DFT results

Fe3Co3Ni [Fmm2] by MACE-MPA-0 (machine-learned potential) => heat of formation 0.03 eV atom⁻¹
LiNbO3-type MgTiO3 [R3c] by DFT (LDA) (remark: doubtful: it includes the strain energy of another functional's geometry) => heat of formation -3.22 eV atom⁻¹ [lab value: MgTiO3 (R-3): formation enthalpy -1570 kJ/mol (298 K, Kubaschewski's thermochemical tables)]
Mg4Pt3Cd intermetallic [P4/mmm] by DFT-PBEsol => heat of formation -0.64 eV atom⁻¹
Sb3S4 [R-3m] by optB88-vdW => heat of formation -0.29 eV atom⁻¹
SrCuGa intermetallic [P6_3/mmc] by DFT-HSE06 => heat of formation -0.24 eV atom⁻¹
AlIn2AsSb2 [F222] by DFT-r2SCAN (remark: doubtful: it includes the strain energy of another functional's geometry) => heat of formation 0.01 eV atom⁻¹
Co3Mo3Pt2 [Pmm2] by SOGGA (remark: doubtful: it includes the strain energy of another functional's geometry) => heat of formation -0.04 eV atom⁻¹
Mn2CuGa intermetallic [F-43m] by PET-OMat-S (machine-learned potential) => heat of formation 0.02 eV atom⁻¹